Calculated properties

* AuCu₂ (110) (I4/mmm, tetragonal), film thickness 8.6 Å: HISS+SOC density of states within about 0.2 eV of the Fermi level 0.229 states/eV per atom
* BaCa3Pt6Cu2 (R3m): r²SCAN bulk modulus 119 GPa
* CdZnO₂ (I4̄2d, tetragonal), neutral interstitial O (Oᵢ), supercell size: 32 atoms: optB86b-vdW calculated gap between filled and empty levels 0.046 eV
* Na₂NbVS₄ (P6̄m2, hexagonal), neutral S monovacancy (v_S) (3-fold site), supercell size: 32 atoms, reference: pure elements: PBEsol (remark: doubtful: a label or description may not fit the structure that was computed) formation energy 3.81 eV
* Ca₂GaAl (Cmcm, orthorhombic): PBEsol density of states within about 0.4 eV of the Fermi level 0.624 states/eV per atom
* Y2FeRu3As2P2 (C2): MACE-MPA-0 (machine-learned potential) formation energy -0.86 eV per atom
* AuAlS₂ (P4₂/m, tetragonal): MACE-MPA-0 (machine-learned potential) lowest optical phonon at the zone centre (negative if imaginary) 48.82 cm⁻¹
* Y₃Cu₂In₃ (P31m, trigonal), neutral In-on-Cu antisite defect (InCu), supercell size: 24 atoms, reference: pure elements: PBEsol formation energy 0.11 eV
* BeHg₂ZnSeTe₃ (Pm, monoclinic): B1WC (remark: doubtful: it includes the strain energy of another functional's geometry) energy of mixing from Hg3ZnSeTe3 and Be3ZnSeTe3 in the Pmm2 structure 9.703 meV/atom
* Pb₈S₅Se₃ (Pm, monoclinic), As atom occupying a S lattice site (AsS) (site 2 of 5), 1 out of 10: HSE06 calculated widest gap near the Fermi level 0.476 eV, calculated gap between filled and empty levels 0.000 eV
* Y₂SnN (R3̄m, rhombohedral): PBEsol formation energy -1.31 eV per atom
* Fe2CoPt5Ni2 (P2/m), neutral Co vacancy, 40-atom cell, from the pure elements: MACE-MPA-0 (machine-learned potential) formation energy 0.93 eV
* Ti2FeRh5B2 (P4/mbm), neutral Rh vacancy (4-fold site), 40-atom cell: r²SCAN largest spin moment on one atom 3.422 μB
* BiSbSe₃ (Pmn2₁, orthorhombic), two-dimensional crystal, 2L: r2SCAN+D3(BJ) cleavage energy 0.42 J/m²
* In₃GaP₄ (R3m, rhombohedral), Pb atom occupying an In lattice site (PbIn) (site 2 of 6), 1 out of 18: HSE06 calculated widest gap near the Fermi level 0.743 eV, calculated gap between filled and empty levels 0.000 eV; vs experiment: In0.75Ga0.25P (P63mc): band gap 1.6 eV (nanostructure, 10 K, photoluminescence assigned to band-to-band emission)
* Gd3Pd3CdSn2 (Amm2): r²SCAN density of states within about 0.4 eV of the Fermi level 0.535 states/eV per atom, spin polarisation near the Fermi level -3.36 %, largest spin moment on one atom 6.873 μB
* BaRhPdSb₂ (100) (P4/nmm, tetragonal), film thickness 7.0 Å: PBEsol+DMFT largest lasting moment of a d shell in the paramagnet 0.081 μB, largest instantaneous moment of a d shell 1.159 μB, mass enhancement of the quasiparticles 1.051
* monoclinic yttrium niobate: v2-sregTM calculated widest gap near the Fermi level 3.863 eV, calculated gap between filled and empty levels 3.863 eV; vs experiment: band gap 4.4 eV (transmittance)
* ScTiIr (P31m, trigonal), W atom occupying a Ti lattice site (WTi), 1 out of 9: BEEF-vdW density of states within about 0.4 eV of the Fermi level 1.028 states/eV per atom
* TaSn3S8 (P2/m), neutral S vacancy (site 2 of 4), 24-atom cell: r2SCAN+D3(BJ) mean outward shift of the defect site's first shell of neighbours -0.089 Å, largest shift of a host atom 1.277 Å
* SnSi₂N₄ (Pm, monoclinic): LDA (remark: doubtful: it includes the strain energy of another functional's geometry) formation energy -0.88 eV per atom
* TiW₂NbO₈ (Imm2, orthorhombic): HSE06 density of states within about 0.4 eV of the Fermi level 0.262 states/eV per atom
* Fe5CoPtNi5 (Cm): BEEF-vdW (remark: doubtful: it includes the strain energy of another functional's geometry) energy of mixing from Fe5Pt2Ni5 and Fe5Co2Ni5 in the C2/m structure -0.755 meV/atom
* CsRbNbVN4 (F-43m): HSE06 formation energy -0.86 eV per atom
* NbV2S6 (P-31m): MACE-MPA-0 (machine-learned potential) (remark: doubtful: it includes the strain energy of another functional's geometry) energy of mixing from VS2 and NbS2 in the P-3m1 structure 17.55 meV/atom
* Li₂BaCd₂SiGe (C2/m, monoclinic): PET-OMat-S (machine-learned potential) formation energy -0.35 eV per atom
* Y₃Sc₂ (C2/c, monoclinic): HISS density of states within about 0.2 eV of the Fermi level 1.413 states/eV per atom
* Sr₂Hg₄In₂BiSb (Cm, monoclinic): PBEsol volume 27.7 Å³ per atom
* Sr2AuGe3 (Fmmm), Ga substituting for Ge (site 2 of 2), 1 in 12: HSE06 substitution energy -0.01 eV
* auricupride (AuCu₃), (311) slab, film thickness 6.7 Å: HSE06 density of states within about 0.2 eV of the Fermi level 0.225 states/eV per atom
* GdNi4As2 (P42/mnm), (100) surface, 7.2 Å film: BEEF-vdW work function 4.80 eV
* Au8Al (C2/m), neutral Au vacancy (site 1 of 3), 27-atom cell: HSE06 density of states within about 0.4 eV of the Fermi level 0.261 states/eV per atom